Compound  Space group  Case  Method  Remark  Magnetic moment [μ_B/atom]  experiment
Co3 Fe1 Mn1 Ni3  R3̄m  -  DFT (PBEsol)  -  1.40  -
Nb1 S8 Ti2 V1  Pmmm  [010], [100] shear strain component = +4.5%  HSE06 hybrid DFT  -  0.12  -
Cd2 Co3 N2 Ni3  Pmmm  +3% [100] uniaxial strain  DFT (PBEsol)  -  0.34  -
Mo2 P1 Se2  R3̄m  with the lattice vectors of Mo₂PTe₂  vdW-DF-cx  -  0.07  -
Na4 O4 Ru1  I4/m  -  DFT (PBE)  -  0.22  -
C1 Co3 Fe3 Ga2  P4mm  external pressure of 1.5 GPa  rSCAN  -  1.15  -
HfTi2VO8  Pmmm  -2% uniaxial strain along [001]  DFT (PBEsol)  -  0.08  -
Co1 O4 Rh2  Fd3̄m  under biaxial strain of +2% in the (001) plane  PBEsol+U  -  0.00  -
Sn2 V1  P6₄22  -  DFT (PBEsol)  -  0.16  -
TiReSe4  P-6m2  -  DFT-LDA  -  0.00  -
tetragonal CoFe  -  external pressure of 7.5 GPa  r2SCAN meta-GGA  -  2.38  CoFe (ordered CsCl type, Pm-3m) at ambient pressure: saturation moment per atom = 2.5 μB (298 K, atomically ordered, approximate value)
Bi2 Eu1 Mg2  P3̄m1  -  DFT-LDA  -  1.40  saturation moment per atom = 1.36 μB (trigonal CaAl2Si2-type, single crystal, 2 K, SQUID magnetometry)
Co1 Pt1  Pm3̄m  -  WC  -  1.15  Co1 Pt1 (CuAu type, P4/mmm): saturation moment per atom = 1 μB (0 K, ordered state)
Pb2TiRuO6  I4/m  +1.6% uniaxial strain along [001], other dimensions held  DFT (PBEsol)  -  0.20  -
Co1 O1 Pb1 Se1  Cmcm  -  WC  -  0.73  -
Ba2 Mn2 O1 Sb2  P6₃/mmc  with the lattice vectors of Ba₂Mn₂Bi₂O  r2SCAN meta-GGA  -  1.43  -
Bi2 Dy1 I1 O4  P4/mmm  -  DFT (PBEsol)  -  0.63  -
CdCu3SnSiO8  R3m  -  HSE06 hybrid DFT  -  0.21  -
B5 Co2 Ir1 W2  Imm2  -  DFT (PBE)  -  0.10  -
As1 Br1 V1  -  2D sheet, +2% in-plane biaxial strain  DFT (PBEsol)  -  0.18  -
Cd1 Co1 O2  P4̄m2  -  r2SCAN meta-GGA  not the ground state  0.76  -
Ca1 Mn2 O4  I4₁/a  -  DFT (PBEsol)  not the ground state  1.14  -
Cu1 Mn1 Ni5 Pt1  Pmmm  -  DFT-LDA  -  0.68  -
cubic perovskite PbVO₃  -  external pressure of 12 GPa  DFT (PBE)  doubtful  0.07  -
NiAs-type MnSb  P6₃/mmc  (101̄0)-layered antiferromagnetic order  RPBE  -  0.00  MnSb (P63/mmc): saturation moment per atom = 1.76 μB (extrapolated to 0 K)
Cd1 Mn1 S2  Cm  -  r2SCAN meta-GGA  -  0.00  -
MgMn6Sn6  P6/mmm  -1.5% biaxial strain in the (0001) plane  DFT (PBEsol)  -  1.01  -
Na2Li2V5O12  P-3  -  r2SCAN meta-GGA  -  0.24  -
Fe1 Ni2  I4/mmm  -  DFT (PBE)  -  1.25  Fe1 Ni2 (alloy, Fm-3m): saturation moment per atom = 1.444 μB (2 K, SQUID)
Mn1 S1  P4/nmm  external pressure of 2 GPa  LAK  -  0.75  -
V2Ag4GaSi  R-3m  -  DFT (PBEsol)  -  0.59  -
Cr2 Hg1 O8 P2  Fddd  -  PBE+U  -  0.00  -